Calculations on beta-AlNi with DFT-r2SCAN yield a W_adh with a sapphire (0001) substrate from r²SCAN of 1.63 J/m2, an interfacial energy with sapphire(0001) (r2SCAN) of 2.42 J/m2 and a W_adh/(2γ_film) on a sapphire(0001) substrate calculated with r²SCAN of 0.38.
Calculations on NaMn2AlO4 in I-42m with DFT-r2SCAN yield a formation energy from the elements of -2.32 eV atom⁻¹.
With DFT-r2SCAN, we obtain for tetragonal CoKO2 in P4/nmm, no. 129 a theoretical band gap of 1.42 eV.
Calculations on ReO3-type F3Fe in Pm-3m, no. 221 with r²SCAN+U yield a density ρ of 3.27 g cm⁻³ and an E_hull (compound itself excluded from the hull) of 9 meV per atom. In the lab, F3Fe (D0_12, R-3c) shows a density of 3.52 g/cm³.
With DFT-r2SCAN, we obtain for hexagonal BeNi4Zr in P6/mmm, no. 191 a net magnetic moment μ of 0.00 Bohr magnetons per atom.
Calculations on tetragonal La2Mn2O3Se2 in I4/mmm, no. 139 (transition: Néel) with r²SCAN fit to orders, Monte Carlo yield a Néel temperature TN from a fit to the energies of magnetic orderings of 157 K. In experiments on La2Mn2O3Se2 (I4/mmm), the Néel temperature is 168.1 K (by neutron diffraction, on a powder).
With DFT-r2SCAN, we obtain for tetragonal Co2CsS2 in I4/mmm, no. 139 a formation energy from the elements of -0.72 eV atom⁻¹.
Calculations on cubic BaFe2LaO6 in Fm-3m, no. 225 with DFT-r2SCAN yield a misfit strain ε on Ni(111) (optimal simple match with symmetry preserved) of 11.3 %.
Calculations on BaLuMgO2(BO3) in P4bm with DFT-r2SCAN yield a volume of 11.9 Å^3/atom.
With DFT-r2SCAN, we obtain for trigonal GaMn5Ni2Sn in P3m1, no. 156 a misfit strain ε on Co(0001) (optimal simple match with symmetry preserved) of 0.0 %.
Calculations on O3-CrLiO2 with r²SCAN+U yield a net magnetic moment μ of 0.00 Bohr magnetons per atom.
With DFT-PBEsol, we obtain for CsCl-type TaW a formation energy from the elements of -0.10 eV atom⁻¹.
With DFT-PBE, we obtain for Ba2AlF7 in P42/m a formation energy from the elements of -3.76 eV atom⁻¹.
With DFT-r2SCAN, we obtain for Mn3SiH in P4mm a density ρ of 6.36 g cm⁻³, an E_hull (compound itself excluded from the hull) of 8 meV per atom, an E_coh of 3.55 eV atom⁻¹ and an electronic density of states at the Fermi level N(EF) of 0.40 per eV per atom.
With DFT-r2SCAN, we obtain for trigonal As4FeSr2Zn3 in P3m1, no. 156 a misfit strain ε on Ni(111) (optimal simple match with symmetry preserved) of 1.6 %.
Calculations on tetragonal Cl7K3Mn2 in I4/mmm, no. 139 with r²SCAN+U yield a volume of 26.8 Å^3/atom.
Calculations on rhombohedral B6Ce4Fe3 in R-3m, no. 166 with DFT-r2SCAN yield a misfit strain ε on Ni(111) (optimal simple match with symmetry preserved) of 6.6 %.
Calculations on Mn5Ni8Cu3Ga4 in I4mm (transition: Curie) with PBE force theorem, mean field yield a TC (MFA, magnetic force theorem) of 723 K.
With DFT-r2SCAN, we obtain for rhombohedral FLaMnSi in R-3m, no. 166 a maximum magnetic moment on an individual atom of 3.84 μB, a spontaneous magnetization of 0.00 T, an abs(P(EF)) of 0.0 % and an E(lowest non-FM order) − E(FM) of -183 meV per magnetic atom.
Calculations on tetragonal Fe6MnN2Pt in P4/mmm, no. 123 with DFT-r2SCAN yield a maximum magnetic moment on an individual atom of 3.14 μB, a spontaneous magnetization of 2.10 T, an abs(P(EF)) of 62 % and an E(lowest non-FM order) − E(FM) of 14.2 meV per magnetic atom.
With DFT-r2SCAN, we obtain for tetragonal AlO4P in I-4, no. 82 a density ρ of 2.20 g cm⁻³, an E_hull (compound itself excluded from the hull) of 7 meV per atom and an E_coh of 5.91 eV atom⁻¹. Experimentally, AlO4P (berlinite, P3121) has a density of 2.64 g/cm³.
Calculations on MnTi2Cl6 in C2/c with r²SCAN+U yield a theoretical min. direct gap of 2.19 eV.
Calculations on tetragonal AsMnOY in I4mm, no. 107 with r²SCAN+rVV10 yield a net magnetic moment μ of 0.00 Bohr magnetons per atom.
Calculations on cubic double perovskite Ba2O6WZn with DFT-r2SCAN yield a strain ε of the best symmetry-retaining coincidence lattice with Ge(001) of 1.3 %.
Calculations on monoclinic Li2O3Th in C2/c, no. 15 with DFT-r2SCAN yield a volume of 14.2 Å^3/atom.
Calculations on trigonal Mn6NiSnZn in P3m1, no. 156 with DFT-r2SCAN yield a maximum magnetic moment on an individual atom of 3.84 μB and an E(lowest non-FM order) − E(FM) of -135 meV per magnetic atom.
Calculations on orthorhombic AsLaMnO in Cmcm, no. 63 with r²SCAN+rVV10 yield a net magnetic moment μ of 0.00 Bohr magnetons per atom.
Calculations on tetragonal C2O6SrZn in I-42d, no. 122 with DFT-r2SCAN yield a net magnetic moment μ of 0.00 Bohr magnetons per atom.
Calculations on HfOs in Pm-3m (partner: sapphire(0001)) with DFT-r2SCAN yield a W_adh with a sapphire (0001) substrate from r²SCAN of 3.12 J/m2.
With DFT-HSE06, we obtain for tetragonal BaMgO4Si in I-4, no. 82 a theoretical band gap of 6.11 eV.